DFT (LDA) run on Pb₂SSe(112̄0) surface [R3m], 6.3 Å slab finished: CBM depth below vacuum = 4.28 eV
B3LYP run on Sn3GeSi2N8 [C2], In substituting for Si, 1 in 4 finished: calculated electronic gap between occupied and empty levels = 0.000 eV
revPBE+D3 run on AlB₃P₄ [P4̄3m] finished: volume = 13.8 Å^3/atom
DFT (PBE) run on CdO [P4₂/mmc] finished: a = 3.356 Å, length of lattice vector c = 5.915 Å, calculated density = 6.402 g/cc, mean nearest-neighbour distance = 2.237 Å, avg. distance from Cd to its 4 NNs = 2.237 Å [measured: CdO (rock-salt, Fm-3m): density = 8.15 g/cm³]
DFT (PBE) run on Si₆SnGe₅ [P31m] finished: volume = 23.0 Å^3/atom
DFT (PBE) run on ZrTi(101̄0) surface [P3̄m1], 7.9 Å slab finished: electronic density of states near the Fermi level (within about 0.2 eV) = 1.458 states/eV per atom
DFT (r2SCAN) run on Ni₂CuIn [P6̄m2] finished: volume = 15.1 Å^3/atom
DFT (PBEsol) run on TaCo2Cu [P3m1], (11-20) surface, 8.0 Å film finished: total magnetic moment per atom = 0.59 μB per atom
rigid-ion Morse (force field) run on rutile-type ZrO₂ [P4₂/mnm] finished: volume = 12.8 Å^3/atom [measured: ZrO2 (P21/c): volume = 11.88 Å³/atom (diffraction)]
PBE+rVV10L run on Mg₃Zn₃S₅Se [P3m1], Ga(Zn) defect (site 1 of 3), 1 out of 12 (remark: doubtful: it includes the strain energy of another functional's geometry) finished: substitution energy = 1.31 eV
DFT (r2SCAN) run on Sn₃S₂Se₄ [Cm] finished: directional harmonic mean hole mass ⟨1/mh*⟩⁻¹ = 0.621 m_0
AM05 run on GeSi15 [Amm2], neutral Si vacancy (site 3 of 8), 32-atom cell, Ge-rich (remark: doubtful: it includes the strain energy of another functional's geometry) finished: E_form = 3.20 eV
WC run on zinc-blende SiGe [F-43m] finished: calculated energy gap = 0.55 eV [measured: Si0.5Ge0.5 (alloy, amorphous): optical gap = 1.45 eV (film, hydrogenated a-Si,Ge:H, about 50 at.% Ge, glow discharge, Tauc plot)]
PBE+D3(BJ) run on Pt₂SSe₂Te [P3m1], freestanding sheet, thickness 1 layer (remark: doubtful) finished: IP = 5.05 eV
hybrid DFT (HSE06) run on cubic BaSnO3 [Pm-3m] finished: calculated widest band gap in the vicinity of the Fermi level = 2.455 eV, calculated electronic gap between occupied and empty levels = 2.455 eV [measured: band gap = 2.97 eV (cubic perovskite, single crystal, 300 K, STEM-EELS)]
DFT (LDA) run on TiFeI6 [R3] finished: largest atomic spin magnetic moment = 3.334 μB